{"formula": "La₃YO₆", "sg": "#148", "xc": "r2SCAN", "theoretical widest gap in the density of states around E_F [eV]": 4.305, "theoretical occupied-unoccupied gap [eV]": 4.305}
{"formula": "Ba₃SiO₅", "sg": "#140", "case": "Cu_{Si}, 1/4 substitution", "xc": "PBEsol", "theoretical widest gap in the density of states around E_F [eV]": 3.152, "theoretical occupied-unoccupied gap [eV]": 0.000}
{"formula": "Na₂CdSnCl₆", "sg": "#146", "case": "S_{Cl} (site 1 of 2), 1/24 substitution", "xc": "HSE06", "theoretical widest gap in the density of states around E_F [eV]": 1.500, "theoretical occupied-unoccupied gap [eV]": 1.093, "net spin magnetic moment per cell [μB]": 1, "highest spin magnetic moment among all atomic sites [μB]": 0.236}
{"formula": "hexagonal La₂O₃", "sg": "#164", "experimental value": "band gap = 5.7 eV", "xc": "DD-r²SCANH", "theoretical widest gap in the density of states around E_F [eV]": 6.117, "theoretical occupied-unoccupied gap [eV]": 6.117}
{"formula": "In₃GaAl₃N₇", "sg": "#8", "case": "O_{N} (site 7 of 7), 1/21 substitution", "xc": "HSE06", "theoretical widest gap in the density of states around E_F [eV]": 1.762, "theoretical occupied-unoccupied gap [eV]": 0.000}
{"formula": "In₃Ga₂P₂Sb₃", "sg": "#5", "case": "V_{P}⁰, 30-atom simulation cell", "xc": "HSE06", "theoretical widest gap in the density of states around E_F [eV]": 0.243, "theoretical occupied-unoccupied gap [eV]": 0.000}
{"formula": "Ag₂CdSiS₄", "sg": "#31", "case": "Hf_{Cd}, 1/4 substitution", "experimental value": "undoped Ag2CdSiS4 (Pmn21): band gap = 2.56 eV (powder, diffuse reflectance)", "xc": "PBEsol", "theoretical widest gap in the density of states around E_F [eV]": 1.218, "theoretical occupied-unoccupied gap [eV]": 0.069}
{"formula": "Pb2Cd2SSe3", "sg": "P1", "xc": "r2SCAN", "theoretical widest gap in the density of states around E_F [eV]": 1.627, "theoretical occupied-unoccupied gap [eV]": 1.627}
{"formula": "chalcopyrite CuAlSe₂", "experimental value": "band gap = 2.67 eV (chalcopyrite)", "xc": "HSE06", "theoretical widest gap in the density of states around E_F [eV]": 2.353, "theoretical occupied-unoccupied gap [eV]": 2.353}
{"formula": "ZnWO₄", "sg": "#13", "case": "Fe_{Zn}, 1/4 substitution", "xc": "MS0", "theoretical widest gap in the density of states around E_F [eV]": 1.101, "theoretical occupied-unoccupied gap [eV]": 1.101}
{"formula": "Sc₃AlO₆", "sg": "#12", "xc": "HSE06", "theoretical widest gap in the density of states around E_F [eV]": 4.965, "theoretical occupied-unoccupied gap [eV]": 4.965}
{"formula": "B20 RuGe", "sg": "P213", "case": "Sn substituting for Ge, 25% Sn", "experimental value": "undoped RuGe (B20 cubic, P213): band gap = 0.15 eV (ceramic, electrical resistivity)", "xc": "HSE06", "theoretical widest gap in the density of states around E_F [eV]": 0.509, "theoretical occupied-unoccupied gap [eV]": 0.509}
{"formula": "CsICl₆", "sg": "#166", "case": "Se_{Cl}, 1/24 substitution", "xc": "r2SCAN", "theoretical widest gap in the density of states around E_F [eV]": 1.389, "theoretical occupied-unoccupied gap [eV]": 0.374}
{"formula": "MgZn₃S₂Se₂", "sg": "#156", "xc": "DSH", "theoretical widest gap in the density of states around E_F [eV]": 3.158, "theoretical occupied-unoccupied gap [eV]": 3.158}
{"formula": "MgCdZnO₃", "sg": "#12", "case": "Ag_{Mg}, 1/6 substitution", "xc": "HSE06", "remark": "doubtful", "theoretical widest gap in the density of states around E_F [eV]": 1.419}
{"formula": "Sc₂InAl₂N₅", "sg": "#44", "xc": "BLYP", "theoretical widest gap in the density of states around E_F [eV]": 1.442, "theoretical occupied-unoccupied gap [eV]": 1.442}
{"formula": "CsGeO₆I", "sg": "#149", "case": "Fᵢ⁰, 27-atom simulation cell", "xc": "r²SCAN+D3(BJ)-ATM", "theoretical widest gap in the density of states around E_F [eV]": 3.106, "theoretical occupied-unoccupied gap [eV]": 0.039}
{"formula": "K5AuO2Te", "sg": "P4/mmm", "xc": "EV93", "theoretical widest gap in the density of states around E_F [eV]": 1.467, "theoretical occupied-unoccupied gap [eV]": 1.467}
{"formula": "SrAl4O7", "sg": "C2/c", "experimental value": "SrAl4O7 (C2/c): optical gap = 5.11 eV (powder, doped with 15% Dy3+, combustion synthesis, UV absorption)", "xc": "RS-DDH", "theoretical widest gap in the density of states around E_F [eV]": 7.437, "theoretical occupied-unoccupied gap [eV]": 7.437}
{"formula": "Ga4NP3", "sg": "P3m1", "case": "neutral P-on-N antisite, 32-atom cell", "xc": "HSE06", "remark": "doubtful: the k-mesh, or the interpolation on it, may be too coarse", "theoretical widest gap in the density of states around E_F [eV]": 0.263, "theoretical occupied-unoccupied gap [eV]": 0.263}
{"formula": "pyrochlore In₂Si₂O₇", "case": "Co_{Si}, 1/8 substitution", "xc": "HISS", "remark": "doubtful", "theoretical widest gap in the density of states around E_F [eV]": 3.610}
{"formula": "Zn₃SSeTe", "sg": "#6", "case": "V_{S}⁰ (site 2 of 2), 24-atom simulation cell", "xc": "r2SCAN", "theoretical widest gap in the density of states around E_F [eV]": 1.048, "theoretical occupied-unoccupied gap [eV]": 1.048}
{"formula": "MgSnO2", "sg": "Fmm2", "xc": "r2SCAN", "theoretical widest gap in the density of states around E_F [eV]": 3.065, "theoretical occupied-unoccupied gap [eV]": 3.065}
{"formula": "Ag2GeTe3", "sg": "Cc", "case": "Ga substituting for Ge, 1 in 6", "experimental value": "undoped Ag2GeTe3 (phase not stated): band gap = 0.25 eV (thermal gap, transport)", "xc": "HSE06", "theoretical widest gap in the density of states around E_F [eV]": 0.327, "theoretical occupied-unoccupied gap [eV]": 0.000}
{"formula": "rhombohedral Sb₂Te₃", "sg": "#166", "case": "Pd_{Sb}, 1/14 substitution", "experimental value": "undoped Sb2Te3 (R-3m): band gap = 0.28 eV", "xc": "r²SCAN+D3(BJ)", "theoretical widest gap in the density of states around E_F [eV]": 0.321, "theoretical occupied-unoccupied gap [eV]": 0.000}
{"formula": "Al₂PSb", "sg": "#122", "case": "Sn_{Sb}, 1/16 substitution", "xc": "GW (G0W0@r²SCAN)", "theoretical widest gap in the density of states around E_F [eV]": 0.932}
{"formula": "palmierite-type Ba₃Nb₂O₈", "case": "Ta_{Nb}, 1/4 substitution", "xc": "r²SCAN+D3(BJ)", "theoretical widest gap in the density of states around E_F [eV]": 5.296, "theoretical occupied-unoccupied gap [eV]": 5.296}
{"formula": "HMnNiO₃", "sg": "#36", "case": "V_{Ni}⁰, 24-atom simulation cell", "xc": "r²SCAN0", "remark": "doubtful", "theoretical widest gap in the density of states around E_F [eV]": 1.493}
{"formula": "beta-MgMoO₄", "sg": "#12", "case": "Au_{Mg} (site 2 of 2), 1/4 substitution", "experimental value": "undoped MgMoO4 (C2/m): band gap = 4.97 eV (single crystal, optical absorption edge)", "xc": "HSEsol", "theoretical widest gap in the density of states around E_F [eV]": 2.128, "theoretical occupied-unoccupied gap [eV]": 2.128, "net spin magnetic moment per cell [μB]": 1, "highest spin magnetic moment among all atomic sites [μB]": 0.588}
{"formula": "CdIn₂O₄", "sg": "#141", "case": "Cr_{In}, 1/8 substitution", "xc": "HSE06", "remark": "doubtful", "theoretical widest gap in the density of states around E_F [eV]": 2.205}
{"formula": "SnSb₂Te₄", "sg": "#166", "case": "vanadium at the antimony position, 1/8 substitution", "xc": "r²SCAN+rVV10", "theoretical widest gap in the density of states around E_F [eV]": 0.330, "theoretical occupied-unoccupied gap [eV]": 0.000}
{"formula": "CdHgZn₂Te₄", "sg": "#38", "xc": "HSE06", "theoretical widest gap in the density of states around E_F [eV]": 1.177, "theoretical occupied-unoccupied gap [eV]": 1.177}